Calculated properties

formula, space group, system, method, remark, average volume per atom [Å³ per atom], lab value
MgYScAu2, I-4m2, -, GGA-PBEsol, -, 22, -
LaIrPoO6, P312, -, r²SCAN, -, 15, -
ordered MoNi2Al1.5Ga1.5, I4/mmm, -, MACE-MPA-0 (machine-learned potential), -, 13, -
W3SnS7Se, P3m1, -, r2SCAN+D3(BJ), -, 19, -
CaMgTl2BrCl5, P1, at 1 GPa, r²SCAN, doubtful, 27, -
Ba3Sc2ZrS5O4, P1, -, r²SCAN, -, 21, -
Ru2Ni3Ag, P4/mmm, -, DFT-LDA, -, 12, -
ordered CsGaSe0.5Te1.5, C2, -, DFT-LDA, -, 35, -
ordered Zr0.5Ti0.5GeO4, Immm, -, PET-OMat-S (machine-learned potential), -, 11, -
Mo2Ru, P-3m1, -, HSE, -, 15, -
Mg2SeTe, I-42d, -, BEEF-vdW, -, 31, -
In4BSb5, Imm2, -, PET-OMAD-S (machine-learned potential), -, 30, -
NbMo2C2N, Amm2, -, optPBE-vdW, -, 11, -
ordered Sn0.375Si0.125Ge0.5, Cm, +1.5% uniaxial strain along [001], GGA-PBEsol, -, 27, -
Sr2P2O2S3, C2/m, -, MACE-MPA-0 (machine-learned potential), -, 20, -
Cd4Se3O, P-43m, -, LAK, -, 26, -
MnGa, P213, -, r²SCAN, -, 14, -
NbPtSi, P63mc, -, r²SCAN, -, 16, NbPtSi (Pnma): volume = 15.00 Å³/atom (diffraction)
Fe8B3C, P422, -, OFR2, -, 9, -
TiCrRu5Ir, Amm2, at 12 GPa, r2SCAN+SOC, -, 13, -
ordered Sn0.5Ge1.5O3, R3, -, r2SCAN+rVV10, -, 14, -
SrAgCuGe2, I-4m2, -, optPBE-vdW, -, 21, -
GeO2, Pnma, -, GGA-PBEsol, -, 10, GeO2 (P42/mnm): volume = 9.23 Å³/atom (diffraction)
Sn3Ge4C, P3m1, at 1.5 GPa, r2SCAN+D3(BJ), -, 23, -